DFT results

NiSi2 (space group Fm-3m, #225) by PBEsol → volume per atom 13.1 Å3/atom [experiment: volume 13.17 Å³/atom (diffraction)]
wurtzite AlP (space group P63mc) by LAK → volume per atom 20.8 Å3/atom
NaCl-type SnSb, +0.5% [001] uniaxial strain by LDA → volume per atom 27.6 Å3/atom [experiment: unstrained SnSb (Fm-3m): volume 28.79 Å³/atom (diffraction)]
B2AsSb (space group P-4m2), -2% biaxial strain in the (001) plane by MACE-MPA-0+D3(BJ) (machine-learned potential) → lowest optical-branch frequency at the BZ center (negative for an imaginary mode) 129.7 1/cm
Si2As3PO14 (space group P1, #1), +2% isotropic strain within the (001) plane by PBEsol → effective mass of electrons 0.48 m0
NbMoS2Se2 (space group P3m1, #156) by PBE+D3(BJ) → ΔE_f -0.92 eV per atom
In3PAsSb (space group Imm2), +1.5% biaxial strain in the (001) plane by TPSS → strain-induced change in total energy 2.417 meV/atom, average of the two in-plane principal stresses (tension taken as positive) 0.941 GPa
MoSeTe, 2D slab, uniaxial strain ε_yy = +1.5%, y in-plane and ⊥ shortest lattice vector by PBEsol → lowest optical-branch frequency at the BZ center (negative for an imaginary mode) 135.2 1/cm